At the PBEsol level, marcasite FeS2 [Pnnm] shows a cell length a of 4.367 Å, a b lattice parameter of 5.333 Å and a c-axis lattice parameter of 3.345 Å. In the lab, it shows a = 4.447, b = 5.429, c = 3.385 Å (marcasite, single crystal, 160 K, Pnnm setting, single-crystal X-ray diffraction, on the paper's own axes). According to PBE, PtCdPb [P4/nmm] has a cell length a of 4.728 Å, a c-axis lattice parameter of 6.520 Å, a mass per unit volume of 11.73 g/cm3, a mean NN distance of 2.865 Å and a smallest interatomic separation of 2.853 Å.